DFT results

hexagonal LiBa<sub>2</sub>CuP<sub>2</sub> [P-6m2, No. 187], Zn<sub>Li</sub> defect, substituted fraction x = 1/4 / r2SCAN (remark: doubtful) / cell spin magnetic moment: 0.260 Bohr magnetons / max. atomic spin moment m<sub>s</sub>: 0.016 Bohr magnetons
monoclinic Li<sub>2</sub>ZnGeSe<sub>4</sub> [Pc, No. 7] / PBEsol / computed widest gap in the density of states around E<sub>F</sub>: 1.814 eV / computed ε(lowest unoccupied) − ε(highest occupied): 1.814 eV [experiment: band gap = 2.5 eV (powder, diffuse reflectance)]
(101)-oriented tetragonal Ba<sub>4</sub>CuZn surface [P4/mmm, No. 123], d<sub>slab</sub> = 11.5 Å / r2SCAN / WF: 2.4 eV
rhombohedral Na<sub>4</sub>AgI<sub>5</sub> [R-3m, No. 166] / r²SCAN-L (remark: doubtful: it includes the strain energy of another functional's geometry) / enthalpy of formation: -1.3 eV atom⁻¹
orthorhombic Mn<sub>8</sub>FeCoPt<sub>6</sub> [Fmmm, No. 69] / PBEsol (remark: not the ground state) / average DOS within approximately ±0.4 eV of the Fermi level: 0.743 states/eV per atom / spin polarization near the Fermi level: 27.90 % / max. atomic spin moment m<sub>s</sub>: 3.634 Bohr magnetons / formation energy referenced to the Pmmm phases of Mn<sub>4</sub>FePt<sub>3</sub> and Mn<sub>4</sub>CoPt<sub>3</sub>: 1.079 meV atom⁻¹
rhombohedral SrCdAsI [R-3m, No. 166], freestanding sheet, number of layers: 2 / r²SCAN+D3(BJ) / E<sub>vac</sub> − E<sub>CBM</sub>: 4.7 eV
hexagonal La<sub>2</sub>Cu<sub>2</sub>GeSn [P-6m2, No. 187], neutral Sn<sub>Ge</sub> defect, 24-atom simulation cell / r2SCAN / mean outward relaxation of the nearest neighbours around the defect: 0.089 angstrom / largest displacement magnitude among host-lattice atoms: 0.089 angstrom
monoclinic MnFeAu<sub>4</sub>Pd<sub>3</sub> [Cm, No. 8] / r2SCAN / enthalpy of formation: -0.2 eV atom⁻¹
(10-10)-oriented hexagonal Ca<sub>2</sub>Cu<sub>3</sub>Ga surface [P6<sub>3</sub>/mmc, No. 194], d<sub>slab</sub> = 4.6 Å / r2SCAN / mean nearest-neighbour distance: 2.625 angstrom / separation of the film's two opposite outermost atomic planes: 3.437 angstrom / shortest nearest-neighbor distance: 2.371 angstrom
Mg2CuTeO6 [P1, No. 1], neutral magnesium-site vacancy (V_Mg) (6-fold site), supercell of 30 atoms / TASK (remark: doubtful) / cell spin magnetic moment: 3 Bohr magnetons
Cu5Pd3Sn3 [Cm] / PBEsol (remark: doubtful: the cell and its end members may not have kept one structure) / formation energy referenced to the C2/m phases of Pd<sub>8</sub>Sn<sub>3</sub> and Cu<sub>8</sub>Sn<sub>3</sub>: -63.41 meV atom⁻¹
hexagonal SrZn<sub>3</sub>Ga<sub>2</sub> [P6/mmm, No. 191], neutral O<sub>i</sub> defect, 36-atom simulation cell / r²SCAN+D3(BJ)-ATM / average DOS within approximately ±0.4 eV of the Fermi level: 0.295 states/eV per atom
rhombohedral Ti<sub>3</sub>CrCN<sub>3</sub> [R3m, No. 160], Sn<sub>Ti</sub> defect (site 1 of 3), Sn doping level: 16.7% / r2SCAN / average DOS within approximately ±0.4 eV of the Fermi level: 0.270 states/eV per atom / spin polarization near the Fermi level: -8.94 % / cell spin magnetic moment: 4.958 Bohr magnetons / max. atomic spin moment m<sub>s</sub>: 2.720 Bohr magnetons
monoclinic Cs<sub>4</sub>HClBr<sub>2</sub> [P2/m, No. 10], neutral Va<sub>H</sub> defect, pure-element reservoirs, 32-atom supercell / r2SCAN / energy of formation: 0.7 eV
L10 NiPt [P4/mmm] / PBEsol / cell parameter a: 2.683 angstrom / cell parameter along the c axis: 3.569 angstrom
Y2SnC [P63/mmc], (11-20) surface, 3.6 Å film / PET-OMat-S (machine-learned potential) (remark: doubtful) / surface formation energy: 0.8 J/m^2